DFT (r2SCAN) predicts that K3Ag3Bi2 (R-3m) has a volume of 32 Å³ per atom. DFT (r2SCAN) predicts that BaCuTeF (P2_1/m) has a formation energy of -2.1 eV per atom. DFT (r2SCAN) predicts that a (10-2) slab of Zr6Ga2C (P2_1/c) has a surface energy of 1.7 J/m². DFT (r2SCAN) predicts that LiRhAl2 (Cmcm) has a magnetic moment of 0.0 μB per atom. HSE06+D3 predicts that NbSCl (P63mc) has a volume of 18 Å³ per atom. DFT (r2SCAN) predicts that Ca2Pd6B (Fm-3m) has a formation energy of -0.7 eV per atom. DFT (r2SCAN) predicts that NbCuSi (Pnma) has a magnetic moment of 0.0 μB per atom. DFT (r2SCAN) gives Ca3(BO3)2 (R-3c) a formation energy of -3.1 eV per atom. In experiments on it, the formation enthalpy is -3429.1 kJ/mol (298 K). the study of doping limits (r2SCAN+rVV10, against HSE06's band edges) predicts that CuAu-type In0.5Ga0.5As has a p-type doping limit above the valence-band top of -0.67 eV and a n-type doping limit below the conduction-band bottom of -0.77 eV. DFT (r2SCAN) predicts that LuAgCu3In3Si4S16 (P-4) has a density of 3.79 g/cm³, an energy above competing phases of 34 meV/atom and a cohesive energy of 4.08 eV/atom. r2SCAN+D4 gives Pt13Te15 (R3m) a volume of 23 Å³ per atom. DFT (r2SCAN) predicts that a neutral vacancy on the N sublattice in Mo6NiZn3N2 (R32) (N-rich conditions) has a formation energy of 1.8 eV. a hybrid's calculation of manganese's light (HSE06 ΔSCF on r2SCAN+U's structure, scaled to measurement) gives YZn(PO4)(SO4) (I-4m2) an energy of Mn²⁺'s emission of 2.45 eV. DFT (r2SCAN) gives Ir3Zn2Al2 (I4/mmm) a density of 13.45 g/cm³, an energy above competing phases of 18 meV/atom, a cohesive energy of 5.22 eV/atom and a states at Fermi level of 0.13 per eV per atom. hybrid DFT (HSE06) predicts that Mg3Zn12GeF32 (Cmmm) has a computed band gap with spin-orbit coupling of 4.48 eV. DFT (r2SCAN) gives a (110) slab of BeSe (P4_2/mnm) a surface energy of 0.5 J/m². r2SCAN+rVV10 predicts that RaAc11Sb4Te8 (Pmmm) has a bulk modulus of 53 GPa. r2SCAN+rVV10 gives the (100) surface of K2MgTiO4 (Pca21) a surface energy of 1.0 J/m². r2SCAN+rVV10 predicts that GeSb3Te6 (R-3m) has a magnetic moment of 0.0 μB per atom. DFT (r2SCAN) predicts that NaLi2NbSi4O12 (P2/c) has a magnetic moment of 0.0 μB per atom. DFT (r2SCAN) predicts that a (011) slab of HgZn2Si3As6 (Fdd2) has a surface energy of 0.8 J/m². r2SCAN+rVV10 gives TlPO4 (Cmcm) a volume of 13 Å³ per atom. Experimentally, it has a volume of 12.73 Å³/atom (diffraction). DFT (r2SCAN) gives TiW4C5 (P6_3/mmc) a computed band gap of 0.0 eV. DFT (r2SCAN) gives Y2NiB10 (Pbam) a density of 4.52 g/cm³, an energy above competing phases of -25 meV/atom, a cohesive energy of 6.33 eV/atom and a states at Fermi level of 0.16 per eV per atom. the study of adsorption in the RPA (on RPBE's orbitals and structures) gives a (010) slab of MgPdSi (Pnma) (sites: 2) an energy of H on one atom less that at its best other site, in the RPA of -0.09 eV and an energy of CO on one atom less that at its best other site, in the RPA of 0.49 eV. DFT (r2SCAN) predicts that ordered Hf0.5Ti0.5O2 (P-1) has a volume of 11 Å³ per atom. DFT (r2SCAN) predicts that NaRhSi2O6 (C2/c) has a shear modulus of 72 GPa. DFT (r2SCAN) gives Ti2CuZnSi2 (Pmn2_1) a magnetic moment of 0.0 μB per atom. DFT (r2SCAN) gives LiSr2Mg2GaN4 (P2_1/m) a density of 4.31 g/cm³, an energy above competing phases of 3 meV/atom and a cohesive energy of 3.87 eV/atom. DFT (r2SCAN) gives a (010) slab of ordered OsSn0.5Si1.5 (C222_1) a surface energy of 1.5 J/m². derived from HSE06, and from the study of doping limits (r2SCAN, against HSE06's band edges) predicts that Sm4Cd2PdPtO12 (P21/c) has a span between the two doping limits of 1.09 eV. DFT (r2SCAN) predicts that Na3PtAu2Sn3 (P-62m) has a formation energy of -0.4 eV per atom.